Calculated properties

YGaOSe2 (P4/nmm), on the lattice of YInOSe2 by hybrid DFT (HSE06) -> calculated minimum direct band gap 1.456 eV
lithium lanthanum aluminum oxide Li2LaAlO4 (I-42m), under biaxial strain of +0.8% in the (110) plane by DFT (r2SCAN) -> calculated minimum direct band gap 5.426 eV
ZrSn2S4Se2 (Cm) by HSE06+D3(BJ) -> calculated minimum direct band gap 1.598 eV, directional harmonic mean hole mass ⟨1/mh*⟩⁻¹ 0.397 m₀, VRH shear modulus G 24.26 GPa, Young's modulus E in the Hill approximation 60.75 GPa, ν (Hill average) 0.252
Ga3TeSe2 (Cm), under biaxial strain of +1% in the (001) plane by DFT-LDA -> calculated minimum direct band gap 0.565 eV
Mg2SeTe (R-3m), +0.5% uniaxial strain along [1-100] by DD-RSH-CAM -> calculated minimum direct band gap 2.092 eV
AlSe (aluminum monoselenide) (R-3m), with the lattice vectors of AlTe by HSE06+D3(BJ) -> calculated minimum direct band gap 1.412 eV
KB3S5 (P1), uniaxially strained by -1.2% along [010] by DD-PBE0 -> calculated minimum direct band gap 4.383 eV
Cd3Zn3SeTe5 (P3m1) by MN15-L -> calculated minimum direct band gap 0.820 eV
H2Pb2SOI2 (Cm) by hybrid DFT (HSE06) -> calculated minimum direct band gap 2.708 eV
copper mercury indium selenide CuHg2InSe4 (I-4), under biaxial strain of +1% in the (001) plane, other dimensions fixed by HISS -> calculated minimum direct band gap 0.680 eV, energy relative to the unstrained structure 2.087 meV per atom, avg. in-plane stress (+ = tension) 1.233 GPa
Sb4Se4BrCl3 (P3m1), uniaxial strain ∥ [1-100]: -3.6%, transverse dimensions constant by GW (G0W0 from r2SCAN) -> calculated minimum direct band gap 1.545 eV
famatinite Cu3SbS4 (I-42m) by hybrid DFT (HSE06) (remark: doubtful) -> calculated minimum direct band gap 0.434 eV; vs observed: band gap 0.74 eV (famatinite, 298 K)
Ca4H6BrCl (C2/m), under biaxial strain of +1.5% in the (010) plane, other dimensions fixed by r2SCAN+D3(BJ) -> calculated minimum direct band gap 2.364 eV
AgBO2 (silver metaborate) (I-42d) by DFT (PBEsol) -> calculated minimum direct band gap 1.562 eV
La3YS6 (P3m1), -1.5% biaxial strain in the (11-20) plane by hybrid DFT (HSE06) -> calculated minimum direct band gap 2.980 eV
HfSiC2 (P63mc) by hybrid DFT (HSE06) -> calculated minimum direct band gap 1.783 eV
KGeP (P3m1) by hybrid DFT (HSE06) -> calculated minimum direct band gap 1.438 eV
GaS (gallium(II) sulfide) (R3m), under biaxial strain of +3% in the (0001) plane, other dimensions fixed by DFT-LDA -> calculated minimum direct band gap 0.924 eV; vs observed: unstrained GaS (P63/mmc): smallest direct gap 2.92 eV (modulated reflectance at room temperature)
RbO2Cl (Cmcm), strained +3.6% in shear between [001] and [100] by DFT (r2SCAN) -> calculated minimum direct band gap 3.436 eV
Rb4SeTe (R-3m), under biaxial strain of -3.6% in the (11-20) plane by GW (G0W0 from r2SCAN) -> calculated minimum direct band gap 3.493 eV
cesium lithium titanium telluride Cs2Li2TiTe4 (C222) by DFT-LDA -> calculated minimum direct band gap 1.233 eV
magnesium cadmium mercury sulfide MgCdHg2S4 (Cm) by DFT (r2SCAN) -> calculated minimum direct band gap 0.855 eV
Ge3SnO8 (Pmmm) by hybrid DFT (HSE06) -> calculated minimum direct band gap 3.129 eV
lutetium tantalum oxide Lu3TaO7 (C2221) by hybrid DFT (HSE06) -> calculated minimum direct band gap 5.145 eV
InS (R-3m), +4.5% shear strain between [11-20] and [0001] by r2SCANh -> calculated minimum direct band gap 1.793 eV; vs observed: unstrained InS (orthorhombic, Pnnm): smallest direct gap 2.58 eV (single crystal, 10 K, optical absorption)
LiSrSb (P4/nmm) by hybrid DFT (HSE06) -> calculated minimum direct band gap 1.271 eV
CClF3 (Cmc21), at 8 GPa by DD-r2SCANH -> calculated minimum direct band gap 11.49 eV
SiSSe (Cmmm) by r2SCANh -> calculated minimum direct band gap 3.060 eV
molybdenum tungsten nitride MoW2N6 (C222), 1 GPa by HSE03+SOC -> calculated minimum direct band gap 1.399 eV
cadmium mercury selenide Cd2HgSe3 (Cmc21) by DFT (PBEsol) (remark: doubtful: the gap is so narrow that the bands may be crossed or inverted) -> calculated minimum direct band gap 0.039 eV
AsOF (P-1), at 2 GPa by HSE06+D3 -> calculated minimum direct band gap 5.098 eV
Sr2GeO4 (strontium orthogermanate) (Ama2) by TASK -> calculated minimum direct band gap 5.531 eV